crystal	space group	system	functional	remark	result	experiment
Sc2Fe3Ir	R-3m	-	SevenNet-l3i5 (machine-learned potential)	-	energy of formation -0.49 eV per atom	-
BeCd3HgTe5	P1	-	r²SCAN	-	mean electron mass 0.10 electron masses	-
SrAuIn2Ge	I4mm	-	PBEsol	-	bulk modulus 61 GPa	-
NiZnSn2O6	R3	-	SevenNet-l3i5 (machine-learned potential)	-	shear modulus (Hill average) 50.99 GPa; Young's modulus (Hill average) 137.2 GPa; elastic constant C11 258.9 GPa; elastic constant C12 134.9 GPa; elastic constant C13 91.66 GPa; elastic constant C33 200.7 GPa	-
cadmium sulfide (CdS)	R3m	under biaxial strain of +2.25% in the (0001) plane	HSE06	-	lattice constant a 4.262 Å; lattice constant c 49.83 Å; density 4.591 g/cm³; mean distance to the nearest neighbour 2.563 Å; shortest distance from S to its first shell of neighbours 2.562 Å; longest distance from S to its first shell of neighbours 2.577 Å	unstrained CdS (phase not stated): density 4.82 g/cm³ (single crystal, hexagonal, class 6mm)
CuBiOTe	P4/nmm	-1.5% uniaxial deformation along [100]	HSEsol+SOC	-	volume 18.8 Å³ per atom	-
Si5C3Ge2	I-4m2	under biaxial strain of +0.8% in the (001) plane	PBEsol	doubtful	energy relative to the unstrained cell 0.862 meV/atom	-
CuAu-ordered copper indium sulfide	-	under biaxial strain of +0.5% in the (001) plane	HISS	-	calculated band gap 1.78 eV	unstrained CuInS2 (chalcopyrite, I-42d): band gap 1.53 eV (single crystal, 300 K, spectroscopic ellipsometry)